First-principles data

According to evGW0@r2SCAN, Sn2HfSiO6 [R3] has a calculated largest E_g near the Fermi energy of 3.717 eV and a calculated electronic gap between occupied and empty levels of 3.717 eV.

According to LDA+U, a substitutional zinc impurity at the iron site (site 2 of 2) in HFeO2 [P1] (1 in 16) (remark: doubtful) has a calculated largest E_g near the Fermi energy of 1.225 eV.

According to r2SCAN+rVV10, Cr2GaKO8 [C2/m] has a calculated largest E_g near the Fermi energy of 2.637 eV and a calculated electronic gap between occupied and empty levels of 2.637 eV.

According to HSE06, CsSrCO3F [Amm2] has a calculated largest E_g near the Fermi energy of 6.072 eV and a calculated electronic gap between occupied and empty levels of 6.072 eV.

At the OFR2 level, ordered Ge0.2Si0.8 [I41/amd] shows a calculated largest E_g near the Fermi energy of 0.585 eV and a calculated electronic gap between occupied and empty levels of 0.585 eV. In the lab, Ge0.2Si0.8 (alloy, amorphous) shows an optical gap of 1.62 eV (film, hydrogenated (a-Si1-xGex:H), glow discharge).

At the SOGGA11 level, K2CsBr3 [Immm] shows a calculated largest E_g near the Fermi energy of 5.762 eV and a calculated electronic gap between occupied and empty levels of 5.762 eV.

According to r2SCANh, a neutral native strontium interstitial in NiSrTeO6 [P312] (27-atom cell) (remark: doubtful) has a calculated largest E_g near the Fermi energy of 0.793 eV.

At the PBEsol0 level, N substituting for Ga (3-fold site) in FeGa3 [P42/mnm] (1 in 24) shows a calculated largest E_g near the Fermi energy of 1.172 eV and a calculated electronic gap between occupied and empty levels of 1.172 eV.

At the HSE06 level, B3P2As [Pmm2] shows a calculated largest E_g near the Fermi energy of 1.824 eV and a calculated electronic gap between occupied and empty levels of 1.824 eV.

At the HISS+SOC level, ZnCaSrAs2 [Cmc21] shows a calculated largest E_g near the Fermi energy of 1.573 eV and a calculated electronic gap between occupied and empty levels of 1.573 eV.

At the HSE06 level, a neutral phosphorus vacancy (next to 1 Ga and 3 In) in ordered In0.8Ga0.2P0.4As0.6 [P1] (30-atom cell) shows a calculated largest E_g near the Fermi energy of 0.403 eV and a calculated electronic gap between occupied and empty levels of 0.000 eV.

At the HSE06 level, a substitutional indium impurity at the mercury site (site 2 of 2) in Hg2Cd3MgTe6 [C2] (1 in 6) shows a calculated largest E_g near the Fermi energy of 1.077 eV and a calculated electronic gap between occupied and empty levels of 0.000 eV.

At the GW (G0W0 from r2SCAN) level, a substitutional beryllium impurity at the mercury site in hexagonal mercuric oxide (16.7% Be) shows a calculated largest E_g near the Fermi energy of 2.681 eV and a calculated electronic gap between occupied and empty levels of 2.681 eV. Experimentally, undoped HgO (Pnma) has a band gap of 1.9 eV (powder).

According to r2SCAN+D4, ordered Cd0.75Zn0.25S [P3m1] has a calculated largest E_g near the Fermi energy of 1.706 eV and a calculated electronic gap between occupied and empty levels of 1.706 eV.

According to HSE06, a substitutional nitrogen impurity at the oxygen site in AgRbO2 [Pmmm] (1 in 16) has a calculated largest E_g near the Fermi energy of 2.422 eV, a calculated electronic gap between occupied and empty levels of 2.422 eV, a net spin magnetization integrated over the cell of 1 μ_B and a max. atomic spin moment m_s of 0.863 μ_B.

At the HSEsol level, a substitutional arsenic impurity at the sulfur site (site 1 of 4) in Ta2Cu3Tl3S8 [P1] (1 in 16) shows a calculated largest E_g near the Fermi energy of 1.613 eV, a calculated electronic gap between occupied and empty levels of 0.933 eV, a net spin magnetization integrated over the cell of 1 μ_B and a max. atomic spin moment m_s of 0.263 μ_B.